Calculated properties

Formula & Symmetry & Theory & Remark & Energy of formation [eV per atom] & experimental value \\
\hline
SrGeNb2O8 & C2/m & DFT-PBEsol & - & -2.49 & - \\
ordered ZrHfSi$_{0.25}$Ge$_{0.75}$ & No. 107 & DFT (LDA) & - & -0.71 & - \\
ScPS & P4/nmm & DFT (LDA) & - & -1.68 & - \\
CuHgNaS$_4$Sn & No. 82 & DFT-PBEsol & - & -0.49 & - \\
TiVW & P4/nmm & hybrid DFT (HSE06) & - & 0.05 & - \\
Hf$_3$Ir$_6$Mg$_2$Mn & No. 71 & vdW-DF & doubtful: it includes the strain energy of another functional's geometry & -0.84 & - \\
hexagonal Mn$_3$Sn & - & rev-vdW-DF2 & doubtful: it includes the strain energy of another functional's geometry & 0.29 & - \\
Ag2SeO4 & Fddd & DFT-PBEsol & - & -0.44 & formation enthalpy -421 kJ/mol \\
AgCaClSe & No. 166 & r²SCAN+D4 & doubtful: it includes the strain energy of another functional's geometry & -1.64 & - \\
Pb5SSe3Te & I4mm & r²SCAN+SOC & - & -0.52 & - \\
CdMg7O8 & P3m1 & BEEF-vdW & - & -2.53 & - \\
Y3PdNiCuAl3 & P-6 & DFT-PBEsol & - & -0.66 & - \\
Cl$_6$InK$_3$ & No. 148 & vdW-DF3-opt1 & - & -1.85 & - \\
ordered Lu$_2$TiMg$_{0.5}$Zn$_{0.5}$N & No. 139 & DFT-PBEsol & - & -0.79 & - \\
Al$_2$Ga$_3$InSb$_6$ & No. 8 & DFT (r2SCAN) & - & -0.23 & - \\
Sc2MoGa5 & I4mm & MS-PBEl & doubtful: it includes the strain energy of another functional's geometry & -0.44 & - \\
Br$_6$In$_2$KY & No. 146 & hybrid DFT (HSE06) & - & -1.57 & - \\
ordered AgCuAl$_{3.5}$In$_{0.5}$ & No. 42 & hybrid DFT (HSE06) & - & -0.05 & - \\
BiO$_4$Tl & No. 65 & DFT-PBEsol & doubtful: the cells may differ in a second way, such as a distortion that only some of them made, so their differences needn't come from the stated change & -0.77 & - \\
MnO$_3$Sr$_2$ & No. 71 & DFT-PBEsol & - & -2.43 & - \\
AuCuHfIn & No. 216 & DFT (r2SCAN) & - & -0.30 & - \\
yttrium tantalate & No. 125 & DFT (r2SCAN) & - & -3.54 & YTaO4 (M' monoclinic, P2/c): formation enthalpy -3.571 eV/atom (powder, 298 K, oxide melt solution calorimetry with literature oxide enthalpies) \\
CuAgSn & R-3m & hybrid DFT (HSE06) & - & 0.07 & - \\
KAgTe & P-6m2 & DFT (LDA) & - & -0.59 & - \\
ordered BaZr$_{0.5}$Ti$_{0.5}$Se$_3$ & No. 225 & DFT-PBEsol & - & -1.53 & - \\
ilmenite-type calcium metaplumbate & - & DFT (LDA) & - & -2.13 & - \\
TiTa3Nb2C3 & P3m1 & DFT-PBEsol & - & -0.62 & - \\
ordered Ta$_{0.5}$Nb$_{0.5}$C & No. 141 & hybrid DFT (HSE06) & doubtful: it includes the strain energy of another functional's geometry & -0.73 & - \\
ordered Hg$_{0.25}$Mg$_{0.75}$S$_{0.5}$Te$_{0.5}$ & No. 160 & vdW-DF3-opt2 & - & -0.94 & - \\
Ba$_2$LaO$_6$Sb & No. 225 & DFT (r2SCAN) & - & -2.85 & - \\
SrMn2Sb2 & P-3m1 & PET-OMat-S (machine-learned potential) & not the ground state; doubtful: it relaxed to a cell whose proportions differ from the given one's by over 8% & -0.22 & - \\
Se$_8$SnTa$_2$W & No. 156 & vdW-DF3-opt2 & - & -0.51 & - \\